When Na2SnTe2 (Pnma) is calculated with DFT-HSE06, the calculated least direct gap is 1.77 eV.
When Al/Sn co-doped 4H-SiC (N_Al = 10^17.55 cm⁻³, N_Sn = 10^16.2 cm⁻³, T_growth = 2200 °C, anion share = 0.8) is calculated with VASP (PBEsol with hybrid band edges) (remark: in holes, at the solubility limit), the log10 of the doping limit per cm³ is 17.88.
When +1.5%-strained Al39Ga9N48 containing Sn as an impurity is calculated with HSE (32% exact exchange) with Kumagai-Oba charge correction, the (+/−) depth is 0.678 eV, the correlation energy U is -0.207 eV and the optical ionisation energy is 2.06 eV.
We ran r²SCAN+rVV10 on delta1-MoN and found that its net moment is 0.00 μB per atom.
We ran DFT-r2SCAN on GaAs: GaAs with 1 As, 1 Zn and 1 H added, and 2 Ga removed, in charge state −2, structure e239ca and found that its energy from the start is -1.10 eV.
We ran DFT-r2SCAN on β-BaCu2S2 and found that its volume is 19.1 Å³ per atom. Experiment gives BaCu2S2 (Pnma) a volume of 19.51 Å³/atom (diffraction).
When LiGaS2 (Pna21) is calculated with DFT-HSE06, the calculated band gap is 4.30 eV. Experimentally, it has a band gap of 3.93 eV (300 K, optical absorption).
We ran r²SCAN+rVV10 on the (1 0 3) PbSe3 surface (I4/mcm) and found that its surface energy is 0.19 J/m².
We ran r²SCAN+rVV10 on the (0001) B3Cu2I2N3 surface (P321) (same facet, different termination) and found that its surface energy is 0.22 J/m².
When Al2Er (P6/mmm) is calculated with DFT-r2SCAN (remark: 4f moments left out), the net moment is 0.00 μB per atom. As measured, Al2Er (C15, Fd-3m) has a saturation moment per atom of 2.37 μB.
We ran DFT-r2SCAN on BaCCl (C2/m) and found that its energy of formation is -1.51 eV per atom.
We ran r²SCAN+rVV10 on the (0 0 1) Br2F6Na3Ta surface (P-1) (same facet, different termination) and found that its surface energy is 0.22 J/m².
We ran DFT-r2SCAN on Ca5Pt2 (C2/c) and found that its net moment is 0.00 μB per atom.
We ran DFT-r2SCAN on the (0 0 1) Pt2SbSn surface (Pmmn) and found that its adsorption energy of C by the try's functional is 4.35 eV, its adsorption energy of CH3 by the try's functional is 0.81 eV and its adsorption energy of C less that of CH3 by the try's functional is 3.54 eV.
We ran DFT-r2SCAN on the (1 3 0) β-HNiZr surface (Cmcm) (spin-unpolarized) and found that its surface energy is 1.55 J/m².
We ran DFT-r2SCAN on Y2MgNiCd (Cmcm) and found that its energy of formation is -0.27 eV per atom.
We ran VASP (PBEsol) on magnesium-doped AlN with a dopant concentration of 10^17.9 cm⁻³, annealed at 850 °C after growth at 900 °C, an anion share of 1 and a hydrogen partial pressure of 10^0 bar (remark: hydrogen from H2 or its compound with the anion, whichever gives it the lower chemical potential) and found that its acceptor level is 0.253 eV.
When Cu4Hg2Cd5S9 (C2) is calculated with DFT-r2SCAN, the net moment is 0.00 μB per atom.
We ran DFT-PBEsol on Ba2O4Th (Pbam) and found that its net moment is 0.00 μB per atom.
We ran DFT-r2SCAN on NTi2Zn (P63/mmc) and found that its net moment is 0.00 μB per atom.
When In5Pd3 (R-3m) is calculated with DFT-r2SCAN, the net moment is 0.00 μB per atom.
We ran r²SCAN+rVV10 on the (1 3 0) LaMg2Pd surface (Cmcm) and found that its surface energy is 1.10 J/m².
We ran r²SCAN+rVV10 on the (103) surface of ThCr2Si2-type BaPd2As2 (I4/mmm) and found that its surface energy is 0.71 J/m².
When HfN/HfO2 (2.1 nm)/SiO2 (0.5 nm) with 2 C and 1 N in the oxygen plane and 3 C and 1 vacant site(s) in the second plane is calculated with PBEsol rigid separation, the work of separation is 8.74 J/m².
We ran our DFT code (PBE) on the Au Σ5(310) STGB with Y segregation and found that its work of separation is 1.76 J/m², its segregation energy is -1.05 eV per solute, its segregation energy of the least bound solute is -1.05 eV and its boundary expansion is 1.15 Å.
We ran DFT-r2SCAN on ClLaTe (P4/nmm) and found that its energy of formation is -2.31 eV per atom.
We ran DFT-r2SCAN on AcGaGe (Imma) and found that its density is 7.93 g/cm³, its energy above competing phases is 8 meV/atom, its cohesive energy is 4.19 eV/atom and its states at Fermi level is 0.25 per eV per atom.
We ran DFT-r2SCAN on Ca3GaN3 (P63/m) and found that its density is 3.44 g/cm³, its energy above competing phases is -8 meV/atom and its cohesive energy is 4.31 eV/atom.
We ran DFT-r2SCAN on Cu4HSc2Si4 (P4mm) (spin-unpolarized) and found that its volume is 13.4 Å³ per atom.
When the (11-21) InLaRh surface (P-62m) is calculated with PET-MAD, the adsorption energy of whole N2 by a learned potential, which relaxed the structures is -0.54 eV.
When SrBr2 (P4/n) is calculated with r²SCAN+U ΔSCF, scaled to measurement, the estimated energy of Eu²⁺'s lowest 4f-5d absorption is 3.04 eV.
We ran DFT-r2SCAN on Mg2OsH6 (P-3m1) and found that its energy of formation is -0.28 eV per atom.